{"formula": "PtPdGe2", "sg": "Pmn2_1", "case": "+1.5% biaxial strain in the (001) plane", "xc": "DFT-r2SCAN", "unit-cell parameter a [Å]": 3.709, "unit-cell parameter b [Å]": 5.848, "c-axis length [Å]": 6.094, "calculated density [g/cm³]": 11.22, "avg. NN distance rNN [Å]": 2.494, "shortest center-to-vertex distance in the Pt coordination polyhedron [Å]": 2.503}
{"formula": "W2V2STe7", "sg": "P3m1", "case": "+1% biaxial strain in the (0001) plane", "xc": "r2SCAN+rVV10", "unit-cell parameter a [Å]": 3.552, "c-axis length [Å]": 27.67, "calculated density [g/cm³]": 7.662, "avg. NN distance rNN [Å]": 2.673, "shortest center-to-vertex distance in the Te coordination polyhedron [Å]": 2.695, "longest Te–X distance (X = first-shell neighbor) [Å]": 2.746}
{"formula": "La4Ag5Au", "sg": "Amm2", "xc": "DFT-r2SCAN", "unit-cell parameter a [Å]": 4.778, "unit-cell parameter b [Å]": 3.803, "c-axis length [Å]": 28.89, "calculated density [g/cm³]": 8.173, "avg. NN distance rNN [Å]": 2.947}
{"formula": "BaSrNi2Sn2", "sg": "Cm", "case": "-0.75% biaxial strain in the (001) plane", "xc": "DFT-r2SCAN", "unit-cell parameter a [Å]": 12.38, "unit-cell parameter b [Å]": 4.385, "c-axis length [Å]": 5.888, "calculated density [g/cm³]": 6.105, "avg. NN distance rNN [Å]": 2.662, "shortest center-to-vertex distance in the Ba coordination polyhedron [Å]": 2.973}
{"formula": "ZrGeTe4", "sg": "Cmc21", "case": "at 1.5 GPa", "xc": "r2SCAN+rVV10", "unit-cell parameter a [Å]": 3.978, "unit-cell parameter b [Å]": 15.74, "c-axis length [Å]": 10.98, "calculated density [g/cm³]": 6.515, "avg. NN distance rNN [Å]": 2.727, "measured": "ZrGeTe4 (Cmc21): a = 3.979, b = 15.93, c = 10.996 Å (150 K, diffraction, on the paper's own axes)"}
{"formula": "Y2ScInN4", "sg": "I-4m2", "xc": "DFT-r2SCAN", "unit-cell parameter a [Å]": 4.775, "c-axis length [Å]": 9.428, "calculated density [g/cm³]": 6.081, "avg. NN distance rNN [Å]": 2.326}
{"formula": "C18H4I4N4S4", "sg": "P-1", "case": "at 2 GPa", "xc": "HSE06+D3", "unit-cell parameter a [Å]": 6.478, "unit-cell parameter b [Å]": 7.840, "c-axis length [Å]": 10.37, "calculated density [g/cm³]": 3.070, "avg. NN distance rNN [Å]": 1.407, "average distance from the I site to its first coordination shell [Å]": 2.068}
{"formula": "OsSn2", "sg": "I4/mcm", "xc": "DFT-r2SCAN", "unit-cell parameter a [Å]": 6.424, "c-axis length [Å]": 5.754, "calculated density [g/cm³]": 11.96, "avg. NN distance rNN [Å]": 2.810, "shortest center-to-vertex distance in the Os coordination polyhedron [Å]": 2.810, "longest Os–X distance (X = first-shell neighbor) [Å]": 2.877}
{"formula": "Nb4VRh5", "sg": "P4/mmm", "case": "-1.5% biaxial strain in the (001) plane", "xc": "DFT-r2SCAN", "unit-cell parameter a [Å]": 2.788, "c-axis length [Å]": 19.23, "calculated density [g/cm³]": 10.41, "avg. NN distance rNN [Å]": 2.725, "shortest center-to-vertex distance in the V coordination polyhedron [Å]": 2.596, "longest V–X distance (X = first-shell neighbor) [Å]": 2.788}
{"formula": "Fe2Co9Pd", "sg": "P3m1", "xc": "DFT-PBEsol", "unit-cell parameter a [Å]": 2.499, "c-axis length [Å]": 24.26, "calculated density [g/cm³]": 9.471, "avg. NN distance rNN [Å]": 2.441, "shortest center-to-vertex distance in the Pd coordination polyhedron [Å]": 2.499, "longest Pd–X distance (X = first-shell neighbor) [Å]": 2.659}
{"formula": "Be2Cd3SSe4", "sg": "I-4m2", "case": "-1.5% biaxial strain in the (001) plane", "xc": "DFT-HSE06", "unit-cell parameter a [Å]": 3.879, "c-axis length [Å]": 30.10, "calculated density [g/cm³]": 5.156, "avg. NN distance rNN [Å]": 2.427, "shortest center-to-vertex distance in the Se coordination polyhedron [Å]": 2.273, "longest Se–X distance (X = first-shell neighbor) [Å]": 2.610}
{"formula": "LuMn6Se8", "sg": "Fm-3m", "case": "+1% uniaxial strain along [111]", "xc": "DFT-PBEsol", "remark": "not the ground state", "unit-cell parameter a [Å]": 11.90, "calculated density [g/cm³]": 4.480, "avg. NN distance rNN [Å]": 2.510, "shortest center-to-vertex distance in the Se coordination polyhedron [Å]": 2.476, "longest Se–X distance (X = first-shell neighbor) [Å]": 2.490, "average strain perpendicular to the loading direction [%]": -0.404}
{"formula": "Nb3Ta7", "sg": "C2/m", "xc": "DFT-r2SCAN", "unit-cell parameter a [Å]": 14.03, "unit-cell parameter b [Å]": 4.666, "c-axis length [Å]": 5.734, "calculated density [g/cm³]": 14.20, "avg. NN distance rNN [Å]": 2.849, "β angle of the conventional unit cell [°]": 105.7}
{"formula": "NiAs-type vanadium monosulfide", "sg": "P6_3/mmc", "case": "at 10 GPa", "xc": "DFT-r2SCAN", "unit-cell parameter a [Å]": 3.109, "c-axis length [Å]": 6.004, "calculated density [g/cm³]": 5.484, "avg. NN distance rNN [Å]": 2.340, "shortest center-to-vertex distance in the S coordination polyhedron [Å]": 2.340, "longest S–X distance (X = first-shell neighbor) [Å]": 2.340, "measured": "VS (NiAs type, P63/mmc) at ambient pressure: a = 3.36, c = 5.81 Å (composition may deviate from nominal); VS (hexagonal, P63/mmc) at ambient pressure: density 4.89 g/cm³ (theoretical density)"}
{"formula": "Hf5Se9Te", "sg": "P3m1", "case": "+1% biaxial strain in the (0001) plane", "xc": "r2SCAN+D3(BJ)", "unit-cell parameter a [Å]": 3.800, "c-axis length [Å]": 31.19, "calculated density [g/cm³]": 7.368, "avg. NN distance rNN [Å]": 2.684, "shortest center-to-vertex distance in the Hf coordination polyhedron [Å]": 2.648, "longest Hf–X distance (X = first-shell neighbor) [Å]": 2.872}
{"formula": "MnAt2", "sg": "C2/m", "xc": "r2SCAN+D3(BJ)", "unit-cell parameter a [Å]": 7.346, "unit-cell parameter b [Å]": 4.231, "c-axis length [Å]": 7.034, "calculated density [g/cm³]": 7.215, "avg. NN distance rNN [Å]": 2.990, "β angle of the conventional unit cell [°]": 90.19}